First-principles data

Crystal; Symmetry; System; Method; Remark; Result; experimental value
Ti3MoN4; Pm-3m; -; r2SCAN; -; mean atomic volume 9.6 A^3/atom; -
HfZr3Sn4O12; P1; -; r2SCAN; -; ΔHf -2.77 eV atom⁻¹; -
Cs2MnSe2; Ibam; -; r2SCAN+rVV10; -; mean atomic volume 35.6 A^3/atom; volume = 36.33 Å³/atom (diffraction)
Bi₂SCl₄; Ima2, #46; -; r2SCAN+D4; -; density 4.70 g/cc; -
GaCsH₂; Cmcm, #63; -; HSE06; -; calculated VBM–CBM gap 1.49 eV; -
In₂GeI₈; C2/m, #12; -; r2SCAN+rVV10; -; total magnetic moment per atom 0.00 μ_B/atom; -
TiO2; I4/mmm; -; r2SCAN+U; -; mean atomic volume 11.9 A^3/atom; TiO2 (P42/mnm): volume = 10.38 Å³/atom (diffraction)
Tc₃Mo₃Rb₂Sb₃Se₃; P6̄, #174; -; HSE06; -; calculated VBM–CBM gap 0.73 eV; -
neodymium orthotantalate (NdTaO₄); I4̄, #82; -; r2SCAN; 4f moments left out; total magnetic moment per atom 0.00 μ_B/atom; -
EuMg₃B₈F₃₂; P1, #1; -; r2SCAN+rVV10; -; mean atomic volume 11.5 A^3/atom; -
AlBe₃CuO₅; R3m, #160; -; r2SCAN; -; G 125 GPa; -
cadmium carbodiimide (CdCN₂); I4̄2d, #122; -; r2SCAN; -; mean atomic volume 16.7 A^3/atom; CdCN2 (R-3m): volume = 13.10 Å³/atom (diffraction)
Hf₂Pa₂Ba₂N₇; P4̄m2, #115; -; r2SCAN+rVV10; -; "density 8.96 g/cc; decomposition energy (negative if stable) 83 meV per atom; E_coh 6.68 eV atom⁻¹"; -
P₂S₇; P1̄, #2; -; r2SCAN+D4; -; "density 2.19 g/cc; decomposition energy (negative if stable) -8 meV per atom"; -
BiTlCs₂Te₃; P2₁3, #198; -; r2SCAN+rVV10; -; ΔHf -0.75 eV atom⁻¹; -
BaGeSe₂; Pbcm, #57; -; HSE06; -; calculated VBM–CBM gap 2.09 eV; -
V₅HfZn₅BO₂₁; P1, #1; -; r2SCANh; -; calculated VBM–CBM gap 2.84 eV; -
AgMg6ScS8; Fm-3m; -; HSE06; -; mean atomic volume 18.1 A^3/atom; -
TlIn2(BO3)3; P-3c1; -; r2SCAN+rVV10; -; "splitting between the lowest and next conduction bands at the conduction band minimum 0.32 eV; smallest separation ΔE_min to the next band for near-edge hole states 0.00 eV; effective hole mass mh* along the direction of smallest mass 1.65 m₀; hole effective mass in the heaviest direction 5.81 m₀; splitting between the spin-up and spin-down valence band maxima 0.00 eV; energy separation to the next band at the valence band maximum 0.11 eV"; -
ScMgFe2Ir4; P4/mmm; (111) surface; r2SCAN; -; surface formation energy 2.37 J/m2; -
Pd₁₆Sc₆Si₇; Fm3̄m, #225; C in an interstitial position; r2SCAN; -; "E_bind (single C interstitial) 0.90 eV; relaxation volume of one C interstitial -5.1 Å3; M_tot(host cell + one C atom) − M_tot(host cell) 0.00 μ_B"; -
Mg₂GeSe₄; Pnma, #62; -; r2SCAN; -; total magnetic moment per atom 0.00 μ_B/atom; -
(100) Heusler AlTaRu₂ surface; -; -; r2SCAN; -; vacuum work function 3.48 eV; -
BiPbHf; Fddd, #70; -; r2SCAN; -; mean atomic volume 26.6 A^3/atom; -